| formula | symmetry | system | observed | theory | remark | result |
|---|---|---|---|---|---|---|
| ordered Ge$_{0.5}$Sn$_{2.5}$N$_{4}$ | Pm | - | - | GGA-PBEsol | doubtful: the gap is so narrow that the bands may be inverted | electron effective mass 0.11 m_0 |
| TiZr2Ge | R-3m | - | - | r²SCAN | not the ground state | volume 19.3 Å³ per atom |
| barium oxide | P4/nmm | - | BaO (phase not stated): electron mass 0.59 m_e (600 K, Hall mobility) | r2SCAN+D3(BJ) | - | electron effective mass 0.75 m_0 |
| ScGaAl2O6 | Cm | - | - | GGA-PBEsol | - | volume 10.7 Å³ per atom |
| dhcp palladium | - | - | Pd (Fm-3m): bulk modulus 181 GPa | r²SCAN | - | bulk elastic modulus 185 GPa |
| In5GaP6 | Pm | - | - | GGA-PBE | doubtful: it includes the strain energy of another functional's geometry | ΔE$_{f}$ -0.25 eV atom⁻¹ |
| HfTiO4 | I-4m2 | - | - | rSCAN | - | volume 12.6 Å³ per atom |
| Cu3PTe4 | I-42m | - | - | WC | - | density of states N(E) averaged over approximately E$_{F}$ ± 0.2 eV 0.254 states/eV per atom |
| NaCa$_{2}$Ta$_{3}$O$_{10}$ | P4/mmm | - | - | GGA-PBE | - | cell length a 3.920 Å; unit cell dimension c 15.10 Å; density ρ 5.771 g/cc; nearest-neighbor distance averaged over all atoms 2.073 Å |
| GeSb$_{2}$S$_{4}$ | R3m | - | - | r2SCAN+rVV10 | - | calculated energy band gap 0.22 eV |
| SnSi$_{5}$C$_{3}$Ge$_{3}$ | P3m1 | - | - | GGA-PBEsol | - | volume 16.4 Å³ per atom |
| Sr$_{2}$TiRuO$_{6}$ | P4/mbm | +2% (001) biaxial strain | - | GGA-PBE | - | volume 12.6 Å³ per atom |
| α-hafnium | - | +1.5% (10$\bar{1}$0) biaxial strain | - | GGA-PBE | - | density of states N(E) averaged over approximately E$_{F}$ ± 0.2 eV 0.815 states/eV per atom; average Fermi velocity 3.827 10⁵ m/s; E(ε) − E(0) 6.951 meV/atom; avg. in-plane stress (+ = tension) 3.010 GPa |
| Al2AsSb | C222 | -4.5% uniaxial strain along [100] | - | GGA-PBEsol | - | longest center-to-vertex distance in the Sb coordination polyhedron 2.647 Å; average lateral strain 1.599 % |
| Y$_{2}$CoAgBi$_{2}$ | R3m | biaxially strained by +2% in the (0001) plane, cell otherwise fixed | - | GGA-PBEsol | - | nearest-neighbor distance averaged over all atoms 2.765 Å; shortest Ag–X distance (X in the first shell) 2.947 Å; longest center-to-vertex distance in the Ag coordination polyhedron 2.999 Å |
| ordered K$_{0.5}$Li$_{0.5}$TaO$_{3}$ | R3 | at 9 GPa | - | GGA-PBE | - | electron effective mass 0.93 m_0 |